Crystal, Symmetry, Case, Functional, Result, experiment
hexagonal LiBaAs, P63/mmc, -, PET-OMAD-S (machine-learned potential), compression modulus 36 GPa, -
Cr3Si-type trimolybdenum silicide, -, -, SCAN, density of states within about 0.2 eV of the Fermi energy 0.460 states/eV per atom, -
rhombohedral NaTlS2, R-3m, -, r2SCAN meta-GGA, computed minimum direct energy gap 1.218 eV, -
trigonal SiGe, P-3m1, "ε_[0001] = +1.2%, uniaxial", r2SCAN meta-GGA, avg. transverse strain ε_T -0.157 %, -
CuAu-ordered GaAlN2, P-4m2, -, PET-OMat-S (machine-learned potential), wavenumber of the lowest-lying optical phonon at the Brillouin zone centre (negative if imaginary) 250.8 cm^-1; average κ_L at 300 K 124.4 W/(m·K); in-plane (⊥ c) lattice thermal conductivity at 300 K 138.8 W/(m·K); phonon thermal conductivity along the c-axis at 300 K 95.50 W/(m·K); mean κ_lat of the monoisotopic crystal at T = 300 K 132.5 W/(m·K), -
hexagonal Au2PdSn, P-6m2, -, MS2, density of states within about 0.2 eV of the Fermi energy 0.472 states/eV per atom; ⟨v_F⟩ 7.148 10⁵ m/s, -
face-centered cubic aluminium, -, "ε_[001] = -1%, uniaxial", vdW-DF, average volume per atom 17 Å3/atom, unstrained Al (Fm-3m): volume 16.60 Å³/atom (diffraction)
rhombohedral AlBNAs, R3m, "biaxial ε_∥ = +2.4%, (10-10) plane", PBEsol+D3, average volume per atom 13 Å3/atom, -
beta-strontium carbodiimide, -, "biaxial ε_∥ = -1.6%, (0001) plane", DFT-LDA, computed minimum direct energy gap 4.026 eV, -
InGa3As4, I-42m, -, DFT (PBEsol), average volume per atom 24 Å3/atom, -
hexagonal YGa2, P6/mmm, "biaxial ε_∥ = +3.6%, (0001) plane", AM05, average volume per atom 20 Å3/atom, unstrained YGa2 (P6/mmm): volume 21.05 Å³/atom (diffraction)
tetragonal ScInAl2N4, P4mm, -, DFT (PBE), computed energy gap 0.7 eV, -